{"formula": "ordered Mg0.5Cd0.25Zn0.25O", "sg": "No. 160", "case": "(11-20) slab, 4.7 Å film", "xc": "PBE+D3(BJ)", "ionisation energy [eV]": 5.02}
{"formula": "AlInO3", "sg": "P63/mmc", "case": "(10-10) surface, 11.4 Å film", "xc": "rev-vdW-DF2", "ionisation energy [eV]": 5.73}
{"formula": "2H-tungsten disulphide", "sg": "No. 194", "case": "two-dimensional (2D) nanosheet, 1 layer", "xc": "DFT-LDA", "ionisation energy [eV]": 6.05, "expt.": "WS2 (R3m): ionisation energy 5.74 eV (film, 1 layer)"}
{"formula": "Sn2GeSb6Te12", "case": "two-dimensional (2D) nanosheet", "xc": "HSE06@PBE", "ionisation energy [eV]": 5.06}
{"formula": "alpha-quartz SiO2", "sg": "P3221", "case": "(0001) surface, 5.5 Å film", "xc": "DFT (PBEsol)", "ionisation energy [eV]": 8.27, "expt.": "SiO2 (amorphous): ionisation energy 9.4 eV"}
{"formula": "titanium orthosilicate (TiSiO4)", "sg": "No. 65", "case": "(100) slab, 6.3 Å film", "xc": "DFT (PBE)", "ionisation energy [eV]": 7.76}
{"formula": "SnGeSi", "sg": "No. 12", "case": "(100) slab, 18.6 Å film, hydrogen-capped", "xc": "HSEsol", "ionisation energy [eV]": 4.75}
{"formula": "CuPt-ordered Ga0.5Al0.5As", "sg": "No. 160", "case": "(11-20) slab, 4.0 Å film", "xc": "BLYP", "ionisation energy [eV]": 5.06}
{"formula": "ordered CdS0.5Te0.5", "sg": "No. 160", "case": "(11-20) slab, 6.7 Å film", "xc": "PBE0@PBE", "ionisation energy [eV]": 6.43}
{"formula": "rock-salt AgCl", "sg": "Fm-3m", "case": "(110) surface, 9.6 Å film", "xc": "HSE06@PBE", "ionisation energy [eV]": 6.59, "expt.": "AgCl (Fm-3m): ionisation energy 6 eV (photoemission threshold)"}
{"formula": "wurtzite-derived zinc silicon nitride", "case": "(100) slab, 13.1 Å film", "xc": "HSE06@PBE", "ionisation energy [eV]": 6.50}
{"formula": "2H-ScCuO2", "sg": "No. 194", "case": "(11-20) slab, 6.5 Å film", "xc": "HSE06 hybrid DFT", "ionisation energy [eV]": 5.09}
{"formula": "ordered Sb2S1.5Te1.5", "case": "two-dimensional (2D) nanosheet", "xc": "PBE+D3(BJ)", "ionisation energy [eV]": 5.30}
{"formula": "tetragonal strontium hafnate", "case": "(100) slab, 8.6 Å film", "xc": "HSE06@PBE", "ionisation energy [eV]": 7.21}
{"formula": "ordered Hf0.5Ti0.5O2", "case": "(100) surface slab, about 12 Å thick (on the ordered crystal's own axes), with Te for the outermost O", "xc": "r2SCAN meta-GGA", "ionisation energy [eV]": 5.24}
{"formula": "ordered Zr0.5Ti0.5O2", "sg": "No. 12", "case": "(110) slab, 3.7 Å film", "xc": "r2SCAN meta-GGA", "ionisation energy [eV]": 7.67}
{"formula": "cuprite-type argentous oxide", "case": "(111) slab, 8.3 Å film", "xc": "HSE06 hybrid DFT", "ionisation energy [eV]": 5.83}
{"formula": "ordered InP0.4As0.2Sb0.4", "sg": "No. 8", "case": "(010) slab, 6.5 Å film", "xc": "DFT (PBEsol)", "ionisation energy [eV]": 4.90}
{"formula": "ordered AlSe0.5S0.5", "sg": "No. 160", "case": "two-dimensional (2D) nanosheet, 3 layers", "xc": "PBE0@PBE", "remark": "doubtful", "ionisation energy [eV]": 6.42}
{"formula": "MoSTe", "case": "two-dimensional (2D) nanosheet", "xc": "DFT (PBEsol)", "remark": "doubtful", "ionisation energy [eV]": 5.91}
{"formula": "Sc3InN4", "sg": "I4/mmm", "case": "(100) surface, 9.0 Å film", "xc": "DFT (PBEsol)", "ionisation energy [eV]": 4.04}
{"formula": "ordered ZnSe0.5Te0.5", "sg": "No. 156", "case": "(11-20) slab, 6.3 Å film", "xc": "HSE06@PBE", "ionisation energy [eV]": 6.19}
{"formula": "Pb3S2Se", "sg": "P-3m1", "case": "(11-20) surface, 8.4 Å film", "xc": "HSE06 hybrid DFT", "ionisation energy [eV]": 4.99}
{"formula": "aluminium oxide (Al2O3)", "case": "(100) surface slab, about 12 Å thick", "xc": "DFT (PBE)", "ionisation energy [eV]": 6.91}